crystal, symmetry, system, method, result, experiment
NbHf₂VO₈, Cmm2, -, PBEsol, lattice constant a 6.676 Å; lattice constant b 6.717 Å; lattice constant c 6.210 Å; density 7.499 g/cm³; mean distance to the nearest neighbour 1.997 Å, -
In₆Se₇, P2₁/m, under uniaxial strain of +1.6% in the [010] direction, r2SCAN, lattice constant a 9.495 Å; lattice constant b 4.161 Å; lattice constant c 17.80 Å; density 5.971 g/cm³; mean distance to the nearest neighbour 2.725 Å; shortest distance from Se to its first shell of neighbours 2.645 Å, "In6Se7 (P21/m): a = 9.433, b = 4.068 Å (300 K, powder X-ray diffraction, on the paper's own axes)"
Ga3Al3N5P, P3m1, -, r2SCAN, lattice constant a 3.249 Å; lattice constant c 16.07 Å; density 4.422 g/cm³; mean distance to the nearest neighbour 1.945 Å, -
PZT 50/50, Amm2, -, PBEsol, lattice constant a 7.934 Å; lattice constant b 5.771 Å; lattice constant c 5.939 Å; density 7.933 g/cm³; mean distance to the nearest neighbour 2.013 Å; shortest distance from Pb to its first shell of neighbours 2.381 Å, -
Zn₂MgO₃, Cmc2₁, Cmc21 atomic arrangement with 56% mixed pairs, PBEsol, lattice constant a 3.262 Å; lattice constant b 16.84 Å; lattice constant c 5.182 Å; density 4.740 g/cm³; mean distance to the nearest neighbour 1.969 Å, -
Ce2BiO2, I4/mmm, -, PBEsol, lattice constant a 3.974 Å; lattice constant c 12.77 Å; density 8.584 g/cm³; mean distance to the nearest neighbour 2.542 Å; shortest distance from O to its first shell of neighbours 2.315 Å; longest distance from O to its first shell of neighbours 2.315 Å, "a = 4.034, c = 13.736 Å (diffraction)"
CdPbSe2, P4mm, at 4 GPa, r²SCAN+rVV10, lattice constant a 5.136 Å; lattice constant c 3.730 Å; density 8.062 g/cm³; mean distance to the nearest neighbour 2.759 Å; shortest distance from Se to its first shell of neighbours 2.675 Å; longest distance from Se to its first shell of neighbours 2.675 Å, -
PdPtTe₂S₂, P2/m, -, r2SCAN, lattice constant a 5.316 Å; lattice constant b 3.778 Å; lattice constant c 6.757 Å; density 7.616 g/cm³; mean distance to the nearest neighbour 2.488 Å; β of the conventional cell 94.06 °, -
zinc-blende SnGe, -, -, r2SCAN, lattice constant a 6.128 Å; density 5.523 g/cm³; mean distance to the nearest neighbour 2.653 Å, -
Sc2InN3, C2/m, +1.6% biaxial strain in the (001) plane, LDA, lattice constant a 10.67 Å; lattice constant b 3.226 Å; lattice constant c 8.942 Å; density 5.929 g/cm³; mean distance to the nearest neighbour 2.205 Å; shortest distance from Sc to its first shell of neighbours 2.146 Å, -
Sr₂RbCsCl₆, Amm2, (001) in-plane biaxial strain of +0.5%, r2SCAN, lattice constant a 10.87 Å; lattice constant b 4.350 Å; lattice constant c 14.10 Å; density 3.020 g/cm³; mean distance to the nearest neighbour 2.987 Å; shortest distance from Sr to its first shell of neighbours 2.857 Å, -
Al₂Ru₄NbTi, R3̄m, -, PBE, lattice constant a 4.342 Å; lattice constant c 21.25 Å; density 8.603 g/cm³; mean distance to the nearest neighbour 2.637 Å, -